DFT results

We ran PBE on In6As2SbP3 (space group Cm, monoclinic) and found that its energy of formation is 0.02 eV per atom.
When the neutral tin vacancy in Al3Sn (space group I4/mmm, tetragonal) (32-atom cell, Al-rich) is calculated with PET-MAD-S 1.6 (machine-learned potential), the defect formation energy is 0.76 eV.
We ran PBE+D3(BJ) on a sheet of Hf3TaSe8 (space group C2/m) (2 layers) and found that its cleavage energy is 0.49 J/m².
When a sheet of HfSSe (space group C2/m) (2 layers) is calculated with PBE+D3(BJ), the hole mass (harmonic mean over directions) is 0.180 m_e.
We ran PBEsol on Fe substituting for Ti in rhombohedral BaTiO3 (space group R3m) (1 in 7) and found that its lattice constant a is 5.638 Å, its lattice constant c is 6.936 Å, its mean distance from the doped site to its 3 nearest neighbours is 1.863 Å and its change in volume per atom is -0.492 %.
We ran PBE on a sheet of Si5GeAs3P3 and found that its mean distance to the nearest neighbour is 2.329 Å, its height between the outermost atoms is 4.882 Å, its lattice constant a is 3.631 Å, its lattice constant b is 21.07 Å, its mean distance from Ge to its 4 nearest neighbours is 2.419 Å and its mean distance from Si to its 4 nearest neighbours is 2.356 Å.
We ran PBEsol on the (10-10) surface of cobalt monoselenide (CoSe) (space group P6_3/mmc, hexagonal) (9.2 Å film) and found that its surface energy is 0.66 J/m².
When arsenic replacing selenium (site 7 of 7) in Zr2Pt3S3Se7 (space group P3m1, trigonal) (14.3% As) is calculated with r2SCAN+D3(BJ), the density of states within about 0.4 eV of the Fermi level is 0.207 states/eV per atom.
We ran HSE06@PBE on MgZnSSe (space group P3m1, trigonal) and found that its computed band gap is 3.06 eV.
When Pt3Si2 (space group Cmcm, orthorhombic) is calculated with PBE, the energy of formation is -0.64 eV per atom.
We ran rev-vdW-DF2 on ZrSi2-type hafnium disilicide and found that its density of states within about 0.2 eV of the Fermi level is 0.226 states/eV per atom.
When Ca2CuO2Br2 (space group I4/mmm, tetragonal) is calculated with PBE+D3(BJ) (remark: doubtful), the lattice constant c is 16.82 Å and the mean spacing of the layers is 8.410 Å. Experimentally, it has a = 3.875, c = 17.264 Å (diffraction).